Q: What does rVV10 give for Cs2SnBr6 (Fm-3m)?
A: The calculated minimum vertical band gap is 0.783 eV.

Q: What does DFT-LDA give for GaAlO₃ (Cm) ((010)-plane biaxial strain: -1%)?
A: The calculated minimum vertical band gap is 3.052 eV.
Experimentally, GaAlO3 (alloy, R-3c) has a band gap of 6.45 eV (film, XPS energy-loss onset).

Q: What does HSE06 hybrid DFT give for lonsdaleite (C) (P6₃/mmc)?
A: The calculated minimum vertical band gap is 6.397 eV.
Experiment gives C (diamond, Fd-3m) a smallest direct gap of 7.02 eV (single crystal, 295 K, type IIb, optical).

Task: estimate the DFT (PBEsol) result for ordered Ta₀.₅Nb₀.₅AsO₅ (Pm).
Answer: calculated minimum vertical band gap 1.314 eV

Q: What does r2SCAN meta-GGA give for Sb₂Ti₂O₇ (Fd3̄m) (keeping the Sb₂Sn₂O₇ lattice)?
A: The calculated minimum vertical band gap is 2.368 eV.

Task: estimate the DFT (PBE) result for Bi₄AsO₄Br (C2/m) (remark: doubtful: the gap is so narrow that the bands may be crossed or inverted).
Answer: calculated minimum vertical band gap 0.301 eV

Task: estimate the HSE06 hybrid DFT result for AlN (Fm3̄m).
Answer: calculated minimum vertical band gap 7.204 eV
In experiments on AlN (F-43m), the smallest direct gap is 5.93 eV (film, spectroscopic ellipsometry).

Q: What does GW (G0W0@PBE) give for MoSeTe (R3m)?
A: The calculated minimum vertical band gap is 1.621 eV.